{"compound": "hexagonal perovskite rubidium nickel trichloride", "method": "PBEsol", "mean atomic volume [A^3/atom]": 23.8, "measured": "volume = 24.74 Å³/atom (diffraction)"}
{"compound": "zinc-blende GaSb", "space_group": "F-43m", "system": "neutral Ga-on-Sb antisite, 32-atom cell, Ga-rich", "method": "r²SCAN", "remark": "doubtful: it includes the strain energy of another functional's geometry", "E_form [eV]": 0.44}
{"compound": "ordered Sn0.2Si0.8C", "space_group": "#156", "system": "neutral point defect C_{i}, supercell of 30 atoms", "method": "PBE+D3", "total magnetization of the cell [μB]": 2, "largest local magnetic moment (spin contribution) [μB]": 0.578}
{"compound": "zinc-blende gallium monophosphide", "method": "PBE", "calculated largest energy gap near the Fermi level [eV]": 1.704, "calculated E_LUMO − E_HOMO [eV]": 1.704, "measured": "band gap = 2.25 eV (zincblende, indirect)"}